Computed values

[rVV10] tetragonal Sc2PN (space group P4/mmm) (remark: without LO-TO splitting): highest zone-center phonon = 432 cm-1
[GGA-PBEsol] rhombohedral BiOF (bismuth oxyfluoride) (space group R-3m), lattice parameters set to ErOF values (remark: without LO-TO splitting): highest zone-center phonon = 530 cm-1
[HSE06] trigonal La3In2Ga (space group P-3m1) (remark: without LO-TO splitting): highest zone-center phonon = 147 cm-1
[r²SCAN] tetragonal LaBi2O4Br (space group P4/mmm) (remark: without LO-TO splitting): highest zone-center phonon = 511 cm-1
[r²SCAN] orthorhombic Cu2CdSiSe2Te2 (space group Fmm2) (remark: without LO-TO splitting): highest zone-center phonon = 376 cm-1
[BEEF-vdW] rhombohedral MgAl2Te4 (space group R-3m) (remark: without LO-TO splitting): highest zone-center phonon = 385 cm-1
[rVV10] rhombohedral Pb2In2STe4 (space group R3m), lattice parameters set to Pb2Bi2STe4 values (remark: without LO-TO splitting): highest zone-center phonon = 182 cm-1
[HSE06] trigonal Pb3SrNb2O9 (space group P-3m1) (remark: without LO-TO splitting): highest zone-center phonon = 879 cm-1
[r²SCAN+rVV10] trigonal ZrVS3Te (space group P3m1) (remark: without LO-TO splitting): highest zone-center phonon = 351 cm-1
[rigid-ion Morse (force field)] karrooite (magnesium dititanate) (space group Cmcm) (remark: without LO-TO splitting): highest zone-center phonon = 857 cm-1 [measured: highest zone-centre phonon 784 cm⁻¹ (at room temperature, by Raman spectroscopy, on a powder)]
[rev-vdW-DF2] Ti3TeSe5 (space group P31m) (remark: without LO-TO splitting): highest zone-center phonon = 286 cm-1
[r²SCAN] trigonal GaAl2N3 (space group P3m1), +1% isotropic strain within the (0001) plane (remark: without LO-TO splitting): highest zone-center phonon = 789 cm-1
[GGA-PBEsol] hexagonal MgSn5 (space group P-62m) (remark: without LO-TO splitting): highest zone-center phonon = 158 cm-1
[Stillinger-Weber (force field)] rhombohedral CdZn3Se3Te (space group R3m) (remark: without LO-TO splitting): highest zone-center phonon = 321 cm-1
[r²SCAN] hexagonal ordered Hg0.5Zn0.5Se (space group P6_3mc) (remark: without LO-TO splitting): highest zone-center phonon = 228 cm-1
[r²SCAN] tetragonal Ta4N3 (space group I4/mmm), ε_[001] = +1.6%, uniaxial (remark: without LO-TO splitting): highest zone-center phonon = 586 cm-1
[SevenNet-0 (machine-learned potential)] tetragonal Nb2Tl (space group I4/mmm) (remark: without LO-TO splitting): highest zone-center phonon = 157 cm-1
[r²SCAN] MgGeO3 (space group C2/m) (remark: without LO-TO splitting): highest zone-center phonon = 854 cm-1 [measured: MgGeO3 (R-3): highest zone-centre phonon 719 cm⁻¹ (powder, 293 K, Raman spectroscopy)]
[GGA-PBEsol] orthorhombic TaVSi (space group Imma) (remark: without LO-TO splitting): highest zone-center phonon = 531 cm-1
[GGA-PBEsol] tetragonal Hf2NbZn (space group P4/mmm) (remark: without LO-TO splitting): highest zone-center phonon = 188 cm-1
[HSE06] cubic Cs3SeO4H (space group P-43m) (remark: without LO-TO splitting): highest zone-center phonon = 870 cm-1
[PET-OMat-S (machine-learned potential)] rhombohedral CaNiCu2 (space group R3m) (remark: without LO-TO splitting): highest zone-center phonon = 257 cm-1
[SevenNet-0 (machine-learned potential)] tetragonal SrRhGe3 (space group I4mm), at a pressure of 7.5 GPa (remark: without LO-TO splitting): highest zone-center phonon = 241 cm-1
[HSE06] monoclinic Cu2Ga2Se3S (space group C2) (remark: without LO-TO splitting): highest zone-center phonon = 335 cm-1